Simulation summary

SbNiO₃ (R3̄c) by MACE-MPA-0 (machine-learned potential) (remark: doubtful: it relaxed to a cell whose proportions differ from the given one's by over 8%) -> G_Hill 55.17 GPa, VRH-averaged elastic modulus E 146.8 GPa, C11 270.3 GPa, C12 168.9 GPa, C13 88.40 GPa, C33 159.6 GPa
ordered Cd₀.₅Mg₀.₅S₀.₅Se₀.₅ (P3m1) by PET-OMat-S (machine-learned potential) -> G_Hill 16.66 GPa, VRH-averaged elastic modulus E 44.77 GPa, C11 71.12 GPa, C12 39.67 GPa, C13 32.67 GPa, C33 78.00 GPa
HfTi5C2N2 (C2) by MACE-MPA-0 (machine-learned potential) -> G_Hill 102.1 GPa, VRH-averaged elastic modulus E 262.5 GPa, ν_H 0.285, aggregate compressional wave velocity V_P 7.254 km/s, polycrystalline transverse sound velocity 3.975 km/s, elastic-constant Debye temperature T_D 575.2 K
ordered Ga₀.₅Al₀.₅N (P3m1) by SevenNet-0 (machine-learned potential) -> G_Hill 97.13 GPa, VRH-averaged elastic modulus E 249.0 GPa, C11 332.9 GPa, C12 144.8 GPa, C13 105.2 GPa, C33 338.4 GPa
ordered Sn₀.₂₅Si₀.₇₅ (P4̄m2) by GFN1-xTB (tight binding) -> G_Hill 32.23 GPa, VRH-averaged elastic modulus E 85.30 GPa, C11 127.0 GPa, C12 45.80 GPa, C13 65.31 GPa, C33 116.9 GPa
BaZnOSe (Pm) by SevenNet-l3i5 (machine-learned potential) -> G_Hill 11.08 GPa, VRH-averaged elastic modulus E 30.61 GPa
BiAsN₂F₂ (C2/c) by PET-MAD-S 1.6+D3(BJ) (machine-learned potential) -> G_Hill 27.08 GPa, VRH-averaged elastic modulus E 67.27 GPa, ν_H 0.242
Ti₄C₃Si MAX phase by PET-MAD-S 1.6 (machine-learned potential) -> G_Hill 134.9 GPa, VRH-averaged elastic modulus E 327.4 GPa, C11 353.4 GPa, C12 105.5 GPa, C13 112.8 GPa, C33 345.6 GPa
MnCoNi₆ (Pmm2) by MEAM (force field) -> G_Hill 82.92 GPa, VRH-averaged elastic modulus E 216.7 GPa
Mn2RuNbO6 (R3) by MACE-MPA-0 (machine-learned potential) (remark: not the ground state) -> G_Hill 48.34 GPa, VRH-averaged elastic modulus E 131.7 GPa, C11 258.7 GPa, C12 152.1 GPa, C13 129.6 GPa, C33 161.7 GPa
YFe₃AlSi (P6₃/mmc) by MACE-MPA-0 (machine-learned potential) -> G_Hill 81.66 GPa, VRH-averaged elastic modulus E 200.5 GPa, C11 223.9 GPa, C12 82.62 GPa, C13 63.78 GPa, C33 236.7 GPa
cubic Ca2Sn (Fm-3m) by DFT (LDA) -> G_Hill 22.57 GPa, VRH-averaged elastic modulus E 55.77 GPa, C11 71.35 GPa, C12 17.05 GPa, C44 19.94 GPa
cubic gallium(III) nitride by MACE-MPA-0 (machine-learned potential) -> G_Hill 97.84 GPa, VRH-averaged elastic modulus E 242.0 GPa, C11 222.1 GPa, C12 118.5 GPa, C44 149.6 GPa, ν_H 0.236 [lab value: C11 = 285 GPa (4.7 K, picosecond acoustics); GaN (F-43m): Young's modulus = 293 GPa (film, Berkovich nanoindentation), C12 = 149 GPa (film, 515 nm, 295 K, surface Brillouin scattering), C44 = 157.7 GPa (film, 515 nm, 295 K, surface Brillouin scattering); GaN (P63mc): Poisson's ratio = 0.255 (isotropic average of measured elastic constants); GaN (hexagonal, P63mc): shear modulus = 121 GPa (Voigt average of measured single-crystal stiffnesses)]
In₆AlAs₄Sb₃ (R3m) by PET-OMat-S (machine-learned potential) -> G_Hill 21.96 GPa, VRH-averaged elastic modulus E 56.34 GPa, C11 75.94 GPa, C12 28.53 GPa, C13 23.90 GPa, C33 84.79 GPa
Mn₂Al₂PbSi (P4mm) by MACE-MPA-0 (machine-learned potential) -> G_Hill 43.69 GPa, VRH-averaged elastic modulus E 110.9 GPa, C11 142.4 GPa, C12 27.43 GPa, C13 53.03 GPa, C33 180.2 GPa
NaAu7O4 (C2/m) by SevenNet-l3i5 (machine-learned potential) -> G_Hill 7.38 GPa, VRH-averaged elastic modulus E 21.33 GPa, ν_H 0.444, aggregate compressional wave velocity V_P 2.551 km/s, polycrystalline transverse sound velocity 0.809 km/s, elastic-constant Debye temperature T_D 104.7 K
rock-salt CsH (Fm-3m) by rev-vdW-DF2 -> G_Hill 7.78 GPa, VRH-averaged elastic modulus E 18.59 GPa, C11 26.82 GPa, C12 1.81 GPa, C44 5.60 GPa
BiSbSe3 (R3m) by PBEsol+D3 -> G_Hill 30.75 GPa, VRH-averaged elastic modulus E 77.11 GPa, C11 102.2 GPa, C12 28.33 GPa, C13 36.81 GPa, C33 67.16 GPa
CdBe₄STe₄ (Imm2) by MACE-MPA-0+D3(BJ) (machine-learned potential) -> G_Hill 32.74 GPa, VRH-averaged elastic modulus E 83.93 GPa
SiGe (P-6m2) by DFT-PBEsol -> G_Hill 56.18 GPa, VRH-averaged elastic modulus E 137.0 GPa, C11 167.5 GPa, C12 45.65 GPa, C13 29.40 GPa
Cu₂ScGaO₄ (P3̄m1) by DFT-PBEsol -> G_Hill 50.15 GPa, VRH-averaged elastic modulus E 135.7 GPa, C11 215.7 GPa, C12 80.70 GPa, C13 109.0 GPa
TlNbC2 (P63mc) by MACE-MPA-0+D3(BJ) (machine-learned potential) -> G_Hill 22.50 GPa, VRH-averaged elastic modulus E 61.26 GPa, C11 122.4 GPa, C12 47.60 GPa, C13 46.23 GPa, C33 136.9 GPa
ordered AlP₀.₆As₀.₄ (R3m) by GFN1-xTB (tight binding) -> G_Hill 34.15 GPa, VRH-averaged elastic modulus E 87.93 GPa, C11 122.7 GPa, C12 46.67 GPa, C13 37.79 GPa, C33 130.2 GPa
TaNbC (P2₁/m) by PET-OMat-S (machine-learned potential) -> G_Hill 99.52 GPa, VRH-averaged elastic modulus E 259.6 GPa, max. Γ phonon freq. (computed cell) 663.6 cm-1, total-energy difference E − E(ordered Pm) 1.403 meV atom⁻¹
HfNb₄C₂N₃ (R3̄m) by PET-MAD-S 1.6 (machine-learned potential) -> G_Hill 122.0 GPa, VRH-averaged elastic modulus E 315.5 GPa, C11 410.6 GPa, C12 153.8 GPa, C13 193.4 GPa, C33 379.1 GPa
PbGe₂ (P6̄m2) by PET-MAD-S 1.6 (machine-learned potential) -> G_Hill 22.00 GPa, VRH-averaged elastic modulus E 57.41 GPa, C11 81.35 GPa, C12 35.17 GPa, C13 29.04 GPa, C33 92.56 GPa
FeCoNi (P3m1) by PET-OMat-S (machine-learned potential) -> G_Hill 56.37 GPa, VRH-averaged elastic modulus E 152.1 GPa, C11 289.3 GPa, C12 138.9 GPa, C13 84.43 GPa, C33 316.0 GPa [lab value: FeCoNi (alloy, Fm-3m): shear modulus = 65 GPa (isotropic average from single-crystal sound velocities); FeCoNi (Fm-3m): Young's modulus = 162 GPa (polycrystal)]
cubic hafnium dioxide (Fm3̄m) by DFT-PBE -> G_Hill 113.0 GPa, VRH-averaged elastic modulus E 295.0 GPa, total energy with respect to the P21/c structure 89.82 meV atom⁻¹, ν_H 0.305, aggregate compressional wave velocity V_P 6.132 km/s [lab value: HfO2 (P21/c): shear modulus = 109.2 GPa (powder, sonic resonance at room temperature), Young's modulus = 283.6 GPa (powder, sonic resonance at room temperature); HfO2 (phase not stated): Poisson's ratio = 0.2]
SnPbSi₆ (R3m) by DFT-r2SCAN -> G_Hill 47.15 GPa, VRH-averaged elastic modulus E 116.5 GPa, C11 144.4 GPa, C12 44.99 GPa, C13 35.02 GPa, C33 143.6 GPa
SnSi₂Ge₃ (Cc) by PET-MAD-S 1.6 (machine-learned potential) -> G_Hill 40.13 GPa, VRH-averaged elastic modulus E 100.5 GPa, ν_H 0.252, Vickers hardness H_V from an empirical formula 6.060 GPa, aggregate compressional wave velocity V_P 5.121 km/s, polycrystalline transverse sound velocity 2.949 km/s
Cu₂InScO₄ (P2/m) by MACE-MPA-0 (machine-learned potential) -> G_Hill 34.83 GPa, VRH-averaged elastic modulus E 95.25 GPa, ν_H 0.367, aggregate compressional wave velocity V_P 5.604 km/s, polycrystalline transverse sound velocity 2.567 km/s, elastic-constant Debye temperature T_D 359.2 K
Ga₂AlAs₂Sb (P3m1) by DFT-PBEsol -> G_Hill 35.40 GPa, VRH-averaged elastic modulus E 89.34 GPa, C11 114.9 GPa, C12 40.96 GPa, C13 31.31 GPa, C33 125.9 GPa